{"compound": "platinum monosulfide", "space_group": "P42/m, No. 84", "system": "Si at the S position, dopant: Si, 6.25%", "lab value": "undoped PtS (P42/mmc): optical gap 0.8 eV (300 K, direct)", "method": "HSE06", "theoretical largest spacing between adjacent energy levels near the Fermi level [eV]": 0.948, "theoretical occupied-unoccupied gap [eV]": 0.948}
{"compound": "Sn2PtS3Se3", "space_group": "P3m1, No. 156", "system": "Sb at the Sn position (site 2 of 2), 1 out of 8", "method": "r2SCAN+D3(BJ)", "lattice parameter a [Å]": 3.708, "length of lattice vector c [Å]": 17.47, "average distance from the dopant site to its 6 nearest neighbors [Å]": 2.685, "volumetric strain based on volume per atom [%]": 0.320}
{"compound": "layered perovskite K2SrTa2O7", "system": "neutral O vacancy (site 1 of 3), 24-atom simulation cell", "lab value": "K2SrTa2O7 (I4/mmm): optical gap 3.8 eV (roughly, at an unstated temperature, by diffuse reflectance, on a powder)", "method": "M06-SX", "theoretical largest spacing between adjacent energy levels near the Fermi level [eV]": 3.546, "theoretical occupied-unoccupied gap [eV]": 0.000}
{"compound": "Cu3VSeS3", "space_group": "R3m, No. 160", "method": "MACE-MPA-0+D3(BJ) (machine-learned potential)", "v_t (polycrystal) [km s⁻¹]": 2.606, "θ_D from elastic constants [K]": 321.1}
{"compound": "Y2OBr2", "system": "neutral Br vacancy (4-fold site) in a sheet, 20-atom simulation cell", "method": "HSE06", "theoretical occupied-unoccupied gap [eV]": 0.000}
{"compound": "Ti3Mo2Ni", "space_group": "P4/mmm, No. 123", "method": "r2SCAN", "DOS within ~0.4 eV of E_F [states/eV per atom]": 1.052}
{"compound": "Sc3Zr", "space_group": "Pmmn", "method": "LDA", "remark": "doubtful: it includes the strain energy of another functional's geometry", "formation energy [eV per atom]": 0.03}
{"compound": "Ir4AgRh2", "space_group": "Amm2, No. 38", "method": "BEEF-vdW", "DOS within ~0.4 eV of E_F [states/eV per atom]": 1.200}
{"compound": "ordered In0.25Ga0.75", "space_group": "P4mm, No. 99", "system": "Mg at the In position, 1 out of 8", "method": "HSE06", "remark": "doubtful", "DOS within ~0.4 eV of E_F [states/eV per atom]": 0.355}
{"compound": "Hf2Au8Zn", "space_group": "Immm, No. 71", "method": "PET-OMat-S (machine-learned potential)", "K_0 [GPa]": 130}
{"compound": "ordered Mg0.8Zn0.2Y(1 0 1) surface", "space_group": "P4/mmm, No. 123", "system": "10.8 Å thick film", "method": "r2SCAN", "DOS within ~0.2 eV of E_F [states/eV per atom]": 1.095}
{"compound": "silver aluminum diselenide(11-20) surface", "space_group": "P3m1, No. 156", "system": "7.4 Å thick film", "method": "SevenNet-0 (machine-learned potential)", "surface energy γ [J m⁻²]": -0.12}
{"compound": "ordered In0.2Al0.8As0.6Sb0.4(1 0 0) surface", "space_group": "C2, No. 5", "system": "4.7 Å thick film", "method": "PBEsol", "E_vac − E_CBM [eV]": 4.70}
{"compound": "MgSc4Zr(1 1 0) surface", "space_group": "P4/mmm, No. 123", "system": "11.3 Å thick film", "method": "r2SCAN-L", "DOS within ~0.2 eV of E_F [states/eV per atom]": 1.707}
{"compound": "Sr4As2Te", "space_group": "I41/amd, No. 141", "system": "neutral As vacancy, relative to the pure elements, supercell of 28 atoms", "method": "HSE06", "remark": "doubtful: it includes the strain energy of another functional's geometry", "formation energy [eV]": 4.16}
{"compound": "Cu2Si(10-10) surface", "space_group": "P-62m, No. 189", "system": "9.9 Å thick film", "method": "HISS", "vacuum work function [eV]": 4.71}
{"compound": "Al2B2P3Sb", "space_group": "R3m, No. 160", "system": "neutral P on the Al site (3-fold site), 32-atom simulation cell", "method": "r2SCAN", "average outward movement of the atoms coordinating the defect site [Å]": 0.008, "maximum host-atom displacement [Å]": 0.104}
{"compound": "ordered Mg0.5Cd0.5GeP2", "space_group": "I-4, No. 82", "system": "Ag at the Cd position, 1 out of 5", "method": "PBEsol", "theoretical largest spacing between adjacent energy levels near the Fermi level [eV]": 1.085, "theoretical occupied-unoccupied gap [eV]": 0.000}
{"compound": "Ca3Ni4In4(0 0 1) surface", "space_group": "I-43m, No. 217", "system": "3.8 Å thick film", "method": "r2SCAN", "DOS within ~0.2 eV of E_F [states/eV per atom]": 0.753}
{"compound": "Sr3AsSb(1 0 0) surface", "space_group": "Pmmn, No. 59", "system": "7.1 Å thick film", "method": "PBEsol", "ionization energy [eV]": 3.82}
{"compound": "Rb2LaOsO6(1 1 0) surface", "space_group": "Fm-3m, No. 225", "system": "9.0 Å thick film", "method": "PBEsol", "surface energy γ [J m⁻²]": 0.79}
{"compound": "ordered PtS0.5Se0.75Te0.75", "space_group": "P1, No. 1", "system": "neutral S interstitial, 24-atom simulation cell", "method": "vdW-DF3-opt2", "DOS within ~0.4 eV of E_F [states/eV per atom]": 0.305}
{"compound": "PtN2O2", "space_group": "R-3m, No. 166", "system": "Ni at the Pt position, 1 out of 7", "method": "HSE06", "remark": "doubtful", "theoretical largest spacing between adjacent energy levels near the Fermi level [eV]": 2.046}
{"compound": "Ca2Pd3Bi", "space_group": "R-3m, No. 166", "system": "neutral H in an interstitial position, 24-atom simulation cell", "method": "rev-vdW-DF2", "DOS within ~0.4 eV of E_F [states/eV per atom]": 0.440}